Calculated properties

We ran HSE06 on vacancy-ordered double perovskite cesium titanium(IV) iodide and found that its mass per unit volume is 4.415 g/cc, its avg. NN distance rNN is 3.061 Å, its a is 11.74 Å and its Ti-site bond length averaged over the 6 nearest neighbours is 2.749 Å. In experiments on Cs2TiI6 (Fm-3m), a = 11.5 Å.
We ran MGGAC on CrRh4 (space group I4/m) (+0.5% uniaxial strain along [100]) and found that its magnetization M is 0.35 μB/atom.
When monoclinic Cd1 Hg3 Se2 Te2 (space group C2, no. 5) is calculated with HSE06, the calculated Eg is 0.21 eV.
When cubic Au1 Ca1 Sb1 Sr1 (space group F-43m, no. 216) (-0.75% uniaxial strain parallel to [100]) is calculated with r2SCAN, the ΔE vs. the undeformed cell is 0.250 meV atom⁻¹ and the σ (uniaxial, tension positive) is -0.375 GPa.
When tetragonal La2 O2 P1 Sb1 Zn2 (space group P4mm, no. 99) (-1.5% uniaxial strain parallel to [100]) is calculated with r2SCAN, the softest optical mode frequency at q = 0 (negative if unstable) is 58.21 1/cm.
When VNb5N6 (space group R32) is calculated with OFR2, the D(E) averaged from about 0.4 eV below to about 0.4 eV above EF is 0.158 states/eV per atom.
When tetragonal Na2 Ni1 O2 Se2 Sr2 (space group I4/mmm, no. 139) is calculated with PET-OMat-S (machine-learned potential), the Hill shear modulus is 33.17 GPa, the aggregate Young's modulus Y (VRH) is 82.85 GPa, the elastic stiffness c11 is 104.7 GPa, the elastic stiffness c12 is 51.28 GPa, the elastic stiffness c13 is 29.37 GPa and the elastic stiffness c33 is 77.74 GPa.
When wurtzite magnesium telluride (ε_biax = +1.5% in the (0001) plane) is calculated with MVS, the calculated Eg is 3.87 eV. As measured, unstrained MgTe (β, wurtzite, P63mc) has a band gap of 3.49 eV (direct).